Zn2IrRu [Fm-3m] was studied in r2SCAN, where its average volume per atom equals 14 Å³ per atom. Within r2SCANh, Ba2NH [R-3m] is found to have an average volume per atom of 24 Å³ per atom. As measured, it has a volume of 23.97 Å³/atom (293 K, diffraction). BaAgP [P-6m2] was studied in PBEsol, where its average volume per atom equals 25 Å³ per atom. Experimentally, BaAgP (P63/mmc) has a volume of 25.76 Å³/atom (diffraction). TaCsS3 [Cmc21] was studied in r2SCAN+rVV10, where its average volume per atom equals 28 Å³ per atom. FrSb3F10 [Cm] was studied in r2SCAN+rVV10, where its average volume per atom equals 19 Å³ per atom. Within PBE, MoU2 [P6/mmm] is found to have an average volume per atom of 18 Å³ per atom. ScPtGa [P-62m] was studied in r2SCAN, where its average volume per atom equals 17 Å³ per atom. Within PBE, ErPtGe [Pnma] is found to have an average volume per atom of 19 Å³ per atom. Li2YGa [Pmma] was studied in PBE, where its average volume per atom equals 22 Å³ per atom. RbI2Br [Pnma] was studied in r2SCAN+rVV10, where its average volume per atom equals 39 Å³ per atom. Within r2SCAN+rVV10, Bi3Lu4 [I-43d] is found to have an average volume per atom of 27 Å³ per atom. Within r2SCAN, Mn2CuZn [Fm-3m] is found to have an average volume per atom of 14 Å³ per atom. vacancy-ordered double perovskite PdCs2Br6 was studied in HSEsol, where its average volume per atom equals 33 Å³ per atom. Within r2SCAN, NaPH2 [P21/m] is found to have an average volume per atom of 15 Å³ per atom. Within r2SCAN, SrRh6As4 [P-6m2] is found to have an average volume per atom of 16 Å³ per atom. Experimentally, SrRh6As4 (P-6m2) has a volume of 15.66 Å³/atom (diffraction). Co2LiSe2 [Cmcm] was studied in r2SCAN, where its average volume per atom equals 18 Å³ per atom. ScMn2RbS4 [Cmme] was studied in r2SCAN+rVV10, where its average volume per atom equals 28 Å³ per atom. Sn3Co4Zr3 [Imm2] was studied in r2SCAN+rVV10, where its average volume per atom equals 17 Å³ per atom. C15 HfNi2 [Fd-3m] was studied in r2SCAN, where its average volume per atom equals 13 Å³ per atom. Measurements on it find a volume of 13.72 Å³/atom (diffraction). Mn5Si3C [P63/mcm] was studied in LDA, where its average volume per atom equals 10 Å³ per atom. Within r2SCAN, LaRu3Si2 [Imma] is found to have an average volume per atom of 17 Å³ per atom. In the lab, LaRu3Si2 (P63/m) shows a volume of 16.55 Å³/atom (diffraction). Within r2SCAN, RbCuF4 [I4/mcm] (no spin) is found to have an average volume per atom of 17 Å³ per atom. PtCs2Sb2 [Cmcm] was studied in HSEsol, where its average volume per atom equals 40 Å³ per atom. Cr3K2F9 [P1] was studied in r2SCAN+U, where its average volume per atom equals 14 Å³ per atom. PtKTe2 [C2/m] was studied in PBE, where its average volume per atom equals 33 Å³ per atom. Within PBE, gamma-Bi2Pt is found to have an average volume per atom of 27 Å³ per atom. Experiment gives Bi2Pt (Pa-3) a volume of 25.09 Å³/atom (diffraction). Within r2SCAN+U, Y3Fe2O12B3 [R3] is found to have an average volume per atom of 12 Å³ per atom. WScBa2O6 [Fm-3m] was studied in PBE, where its average volume per atom equals 14 Å³ per atom. Mo3C2 [Cmcm] was studied in r2SCAN, where its average volume per atom equals 11 Å³ per atom. CoLi4O4 [Cmcm] was studied in r2SCAN, where its average volume per atom equals 10 Å³ per atom. Within r2SCAN+U, MoCuBa2O6 [I4/mmm] is found to have an average volume per atom of 13 Å³ per atom. Within PBE, L21 InAg2Tm is found to have an average volume per atom of 21 Å³ per atom. Experimentally, it has a volume of 20.24 Å³/atom (diffraction).